Within DFT-HSE06, rhombohedral SrTiB2O6 (space group R-3, No. 148) is found to have a calculated band gap of 4.8 eV.
Within DFT-HSE06, β-CdP2 (space group P43212) is found to have a calculated band gap of 2.1 eV. Experiment gives CdP2 (P43212) a band gap of 2.06 eV (single crystal, 300 K).
Within DFT-HSE06, orthorhombic Al2SnO5 (aluminum tin oxide) (space group Cmcm, No. 63) is found to have a calculated band gap of 5.1 eV.
tetragonal CaSiAs2 (space group I-42d, No. 122) was studied in DFT-r2SCAN, where its calculated band gap equals 1.2 eV.
orthorhombic RbZnScTe3 (rubidium zinc scandium telluride) (space group Cmcm, No. 63) was studied in DFT-HSE06, where its calculated band gap equals 1.7 eV.
Within DFT-r2SCAN, Mg4Rh3Ag (space group R-3m) is found to have a calculated band gap of 0.0 eV.
orthorhombic PZT 20/80 (space group Cmm2, No. 35) was studied in DFT-HSE06, where its calculated band gap equals 3.1 eV.
Bi2MnScO6 (space group C2/c) was studied in DFT-HSE06, where its calculated band gap equals 3.4 eV.
Within DFT-r2SCAN, Ba3Si4P6 (space group P21/m) is found to have a calculated band gap of 0.7 eV.
tetragonal ZnNdAsO (space group P4/nmm, No. 129) was studied in DFT-HSE06 (remark: 4f levels left out), where its calculated band gap equals 1.6 eV. When it is measured, the band gap is 1.9 eV (optical).
Within DFT-HSE06, triclinic scandium thiophosphate (space group P-1, No. 2) is found to have a calculated band gap of 2.7 eV.
Y2CSe (space group R-3m) was studied in DFT-HSE06, where its calculated band gap equals 0.4 eV.
hexagonal AuScO2 (gold scandium oxide) (space group P63/mmc, No. 194) was studied in DFT-HSE06, where its calculated band gap equals 3.0 eV.
tetragonal WMgSrBaO6 (space group P4/nmm, No. 129) was studied in DFT-HSE06, where its calculated band gap equals 4.3 eV.
monoclinic Sn2Cd2As3P (space group C2, No. 5) was studied in G0W0 with spin-orbit coupling, where its calculated band gap equals 0.3 eV.
Within DFT-HSE06, orthorhombic perovskite yttrium indium oxide is found to have a calculated band gap of 4.3 eV. Experiment gives YInO3 (P63cm) a band gap of 3.8 eV (powder, diffuse reflectance edge).
monoclinic Ba11Cd6Sb12 (barium cadmium antimonide) (space group C2/m, No. 12) was studied in G0W0 with spin-orbit coupling, where its calculated band gap equals 0.7 eV.
hexagonal ScPd2B (scandium palladium boride) (space group P6222, No. 180) was studied in DFT-r2SCAN, where its calculated band gap equals 0.0 eV.
Ga8As7N (space group F-43m) was studied in DFT-r2SCAN, where its calculated band gap equals 0.0 eV.
trigonal BaSiTeO6 (space group P312, No. 149) was studied in DFT-r2SCAN, where its calculated band gap equals 4.2 eV.
Within DFT-HSE06, BaBe2N2 (space group I4/mcm) is found to have a calculated band gap of 2.3 eV.
Ba5Mn5O14 (space group Ama2) was studied in DFT-HSE06, where its calculated band gap equals 2.9 eV.
Within GW (G0W0 from r²SCAN), BeGeN2 (space group Pna21) (start: r²SCAN) is found to have a calculated band gap of 5.5 eV. Experimentally, BeGeN2 (Pmc21) has a band gap of 4.9 eV (powder, diffuse reflectance).
tetragonal CdMgSi2P4 (space group I-4, No. 82) was studied in GW (G0W0 from HSE06), where its calculated band gap equals 2.5 eV.
Within DFT-HSE06, 27R-SiC (space group R3m) is found to have a calculated band gap of 2.9 eV. As measured, SiC (2H, P63mc) has a band gap of 3.3 eV.
orthorhombic Ba2SeO5 (space group Fmm2, No. 42) was studied in DFT-HSE06, where its calculated band gap equals 4.4 eV.
Within DFT-HSE06, tetragonal Ca2PbSnTe4 (calcium lead tin telluride) (space group P4/mmm, No. 123) is found to have a calculated band gap of 0.8 eV.
Ti4TaRe (space group P4/mmm) was studied in DFT-r2SCAN, where its calculated band gap equals 0.0 eV.
indium arsenide was studied in HSE06 with spin-orbit coupling, where its calculated band gap equals 0.3 eV. As measured, it has a band gap of 0.36 eV (zinc blende).
cubic sodium hexafluoroarsenate (space group Fm-3m, No. 225) was studied in DFT-HSE06, where its calculated band gap equals 8.1 eV.
Li3LaS3 (space group R-3) was studied in DFT-HSE06, where its calculated band gap equals 3.9 eV.
Within evGW0, orthorhombic Zn2HgTe2Se (space group Cmc21, No. 36) is found to have a calculated band gap of 1.7 eV.